Task: estimate the HSE12s result for La2ZnTiO6 (P21/c).
Answer: computed min. direct gap 5.128 eV
Experimentally, it has a band gap of 3.9 eV (powder, diffuse reflectance).

Task: estimate the PBEsol result for a Zn dopant on a Pt site in BPtRh$_2$Sc (P2/m, No. 10) (1-in-6 replacement).
Answer: substitution energy E$_{sub}$ 1.65 eV

Q: What does r2SCAN+SOC give for a Pd dopant on a Cu site (site 4 of 4) in AlCu$_{11}$ (P$\bar{6}$2m, No. 189) (1-in-33 replacement) (remark: doubtful: it includes the strain energy of another functional's geometry)?
A: The substitution energy E$_{sub}$ is -0.28 eV.

Q: What does PET-OMAD-S (machine-learned potential) give for a neutral vacancy on the Ti sublattice (site 2 of 5) in Al$_2$Cu$_3$Ti$_5$ (P3m1, No. 156) (40-atom supercell, elemental reference states)?
A: The defect formation enthalpy ΔH$_f$ is 1.82 eV.

Task: estimate the r²SCAN result for Ti substituting for Fe in LiFeW2O8 (C2/c) (1 in 4) (remark: not the ground state; doubtful: two programs disagree under PBEsol).
Answer: substitution energy E$_{sub}$ -4.72 eV

Q: What does HSE06 give for F$_6$In$_2$MnZn (Fm$\bar{3}$m, No. 225)?
A: The computed largest gap near E$_F$ is 3.759 eV, the computed E$_{gap}$ (HOMO-LUMO) is 3.759 eV and the maximum local spin moment is 4.483 Bohr magnetons.

Task: estimate the HSE06 result for a neutral vacancy on the Pt sublattice (site 1 of 3) in Ca$_2$Pt$_4$Si$_3$Zn (P$\bar{4}$m2, No. 115) (40-atom supercell).
Answer: DOS within ~0.4 eV of E$_F$ 0.401 states/eV per atom

Task: estimate the PBEsol+SOC result for GeMn$_3$ (R$\bar{3}$m, No. 166).
Answer: DOS within ~0.4 eV of E$_F$ 1.174 states/eV per atom, maximum local spin moment 2.352 Bohr magnetons and magnitude of the largest atomic orbital magnetic moment 0.016 Bohr magnetons
Experimentally, GeMn3 (D0_19, P63/mmc) has an ordered moment of 2.4 μB (for Mn, 77 K, composition Mn3.4Ge).

Q: What does MACE-MPA-0 (machine-learned potential) give for Zr substituting for Ti (12-fold site) in Ti2As (P31m) (1 in 18)?
A: The substitution energy E$_{sub}$ is 0.56 eV.

Q: What does r²SCAN give for Sc substituting for Zr in CaY2ZrP4 (P2/m) (1 in 4)?
A: The unit cell dimension a is 6.827 angstrom, the lattice parameter b is 3.961 angstrom, the length of lattice vector c is 6.902 angstrom, the average distance from the dopant site to its 6 nearest neighbors is 2.759 angstrom and the change in cell volume per atom is 0.362 %.

Q: What does LDA give for the (11$\bar{2}$0) face of Au$_2$Pd (R$\bar{3}$m, No. 166) (4.3 Å thick layer) (remark: doubtful: it includes the strain energy of another functional's geometry)?
A: The E$_{surf}$ is 1.97 J/m^2.

Task: estimate the SCAN+rVV10 result for a neutral vacancy on the Sn sublattice (next to 4 Si) in GeSi$_2$Sn$_3$ (I$\bar{4}$m2, No. 119) (30-atom supercell).
Answer: computed E$_{gap}$ (HOMO-LUMO) 0.000 eV

Task: estimate the HSE06 result for Ba2PbF6 (Immm).
Answer: ΔH$_f$ -3.49 eV atom⁻¹

Q: What does SevenNet-l3i5 (machine-learned potential) give for a neutral vacancy on the Se sublattice (site 3 of 3) in a sheet of Hf$_2$Pt$_2$S$_3$Se$_5$ (36-atom supercell, elemental reference states)?
A: The defect formation enthalpy ΔH$_f$ is 0.79 eV.

Task: estimate the LDA result for a sheet of ordered InSe$_{0.75}$S$_{0.25}$ (P2/m, No. 10) (1-layer).
Answer: CBM effective mass 0.18 m₀

Task: estimate the GAM result for the (110) face of Ir$_5$Rh (Amm2, No. 38) (4.6 Å thick layer).
Answer: workfunction 5.07 eV

Task: estimate the vdW-DF3-opt2 result for a neutral Ca interstitial in Ca$_5$P$_2$Sb (I4/mcm, No. 140) (32-atom supercell).
Answer: DOS within ~0.4 eV of E$_F$ 0.265 states/eV per atom

Q: What does WC give for Pd substituting for Sn in Cu2ZnSnS4 (I-42m) (1 in 4) (remark: doubtful: it includes the strain energy of another functional's geometry)?
A: The substitution energy E$_{sub}$ is 1.48 eV.

Task: estimate the rev-vdW-DF2 result for a neutral S vacancy (site 3 of 3) in SbS (P-3m1) (36-atom cell).
Answer: mean outward relaxation of the nearest neighbours around the defect -0.247 angstrom and displacement d$_{max}$ of the most displaced host atom 0.340 angstrom

Q: What does PBEsol give for a neutral vacancy on the Al sublattice (site 1 of 5) in ordered W$_{0.5}$Mo$_{0.5}$Al$_5$ (P312, No. 149) (36-atom supercell, elemental reference states)?
A: The defect formation enthalpy ΔH$_f$ is 2.03 eV.

Q: What does r2SCAN+SOC give for a Sc dopant on an Al site (site 1 of 2) in D022 Al$_3$Ti (I4/mmm, No. 139) (1-in-27 replacement)?
A: The substitution energy E$_{sub}$ is 0.57 eV.

Task: estimate the r²SCAN result for neutral S on the Te site (site 1 of 3) in CdSTe$_3$Zn$_3$ (Pm, No. 6) (32-atom supercell).
Answer: mean outward relaxation of the nearest neighbours around the defect -0.226 angstrom and displacement d$_{max}$ of the most displaced host atom 0.245 angstrom

Task: estimate the r²SCAN result for NiPtLi12 (P2/m).
Answer: DOS within ~0.4 eV of E$_F$ 0.383 states/eV per atom

Task: estimate the HSE06 result for ordered Sn$_{0.25}$Si$_{0.75}$ (P1, No. 1).
Answer: computed largest gap near E$_F$ 0.839 eV and computed E$_{gap}$ (HOMO-LUMO) 0.839 eV

Task: estimate the HSE06 result for a Co dopant on an Al site in AlHf$_3$N (Cmcm, No. 63) (1-in-6 replacement).
Answer: substitution energy E$_{sub}$ 1.47 eV

Q: What does HSE06 give for In substituting for Al in a sheet of AlAsSiS (1 in 12)?
A: The unit cell dimension a is 3.649 angstrom, the vertical height h between the lowest and highest atoms is 4.674 angstrom, the average distance from the dopant site to its 4 nearest neighbors is 2.544 angstrom and the change in the in-plane area per atom is 0.570 %.

Task: estimate the BEEF-vdW result for the (110) face of FeIrRhSc (F$\bar{4}$3m, No. 216) (4.4 Å thick layer).
Answer: total magnetic moment per atom 0.87 μB per atom

Q: What does PBEsol give for a neutral vacancy on the Ge sublattice (site 1 of 2) in ordered Sn$_{0.125}$Ge$_{0.25}$Si$_{0.625}$ (Pmm2, No. 25) (32-atom supercell) (remark: doubtful)?
A: The total spin magnetic moment of the cell is 0.218 Bohr magnetons and the maximum local spin moment is 0.032 Bohr magnetons.

Q: What does r²SCAN give for Al$_2$Cu$_2$HfPd$_2$Zr (P$\bar{4}$m2, No. 115)?
A: The unit cell dimension a is 4.448 angstrom and the length of lattice vector c is 6.335 angstrom.

Task: estimate the r²SCAN result for a neutral vacancy on the Lu sublattice (site 2 of 2) in Lu$_2$NbO$_8$Ta (P2, No. 3) (24-atom supercell, elemental reference states).
Answer: defect formation enthalpy ΔH$_f$ 15.22 eV

Q: What does SevenNet-0 (machine-learned potential) give for AgAu$_3$CuIn$_4$Pd$_3$ (P3m1, No. 156)?
A: The V/N is 18.1 Å3/atom.

Q: What does PBEsol give for a neutral vacancy on the vanadium sublattice in O$_4$ScVZn (Imma, No. 74) (28-atom supercell)?
A: The DOS within ~0.4 eV of E$_F$ is 0.303 states/eV per atom, the spin polarization P close to the Fermi level is 90.79 % and the total spin magnetic moment of the cell is 3 Bohr magnetons.